MnCoSb (Fm-3m), Ge substituting for Sb (site 1 of 2), 1 in 8 | HSE03 | near-Fermi-level density of states (DOS, window half-width ≈ 0.4 eV): 0.363 states/eV per atom | spin polarisation in the vicinity of the Fermi level: 5.77 % | net magnetic moment of the simulation cell (spin only): 39.23 μ_B | maximum atom-resolved spin moment: 3.948 μ_B
LaPtPd4 (Cmmm) | DFT (PBEsol) | near-Fermi-level density of states (DOS, window half-width ≈ 0.4 eV): 0.718 states/eV per atom | Hill-averaged shear modulus GH: 61.85 GPa | isotropic Young's modulus in the Voigt–Reuss–Hill (VRH) scheme: 164.4 GPa | Poisson's ratio (Hill): 0.329 | longitudinal wave velocity of the polycrystalline aggregate: 4.556 km/s | aggregate shear-wave velocity VS: 2.300 km/s
Pt2Cu (C2/m) | hybrid DFT (HSE06) | near-Fermi-level density of states (DOS, window half-width ≈ 0.4 eV): 0.526 states/eV per atom
NbRhCu4 (F-43m), vanadium incorporated on the Nb sublattice, site fraction 1/4 | DFT (r2SCAN) | near-Fermi-level density of states (DOS, window half-width ≈ 0.4 eV): 0.434 states/eV per atom
Cd6S5Se (Pmmm), I substituting for S (site 3 of 3), 1 in 20 | DFT (PBEsol) | near-Fermi-level density of states (DOS, window half-width ≈ 0.4 eV): 0.052 states/eV per atom
Fe3Ga (I4/mmm) | DFT (r2SCAN) (remark: doubtful: it relaxed to a cell whose proportions differ from the given one's by over 8%) | near-Fermi-level density of states (DOS, window half-width ≈ 0.4 eV): 0.563 states/eV per atom | spin polarisation in the vicinity of the Fermi level: -38.36 % | maximum atom-resolved spin moment: 2.649 μ_B; vs lab value: Fe3Ga (Fm-3m): ordered moment = 1.7 μB (for Fe)
L12 Fe3Pt (Pm-3m), V substituting for Pt, 1 in 8 | DFT (PBEsol) (remark: doubtful) | near-Fermi-level density of states (DOS, window half-width ≈ 0.4 eV): 1.259 states/eV per atom | spin polarisation in the vicinity of the Fermi level: -23.29 % | net magnetic moment of the simulation cell (spin only): 59.77 μ_B | maximum atom-resolved spin moment: 2.545 μ_B
MoSi2-type Ti2Pd (I4/mmm), Zr substituting for Ti, 1 in 18 | DFT (r2SCAN) | near-Fermi-level density of states (DOS, window half-width ≈ 0.4 eV): 0.698 states/eV per atom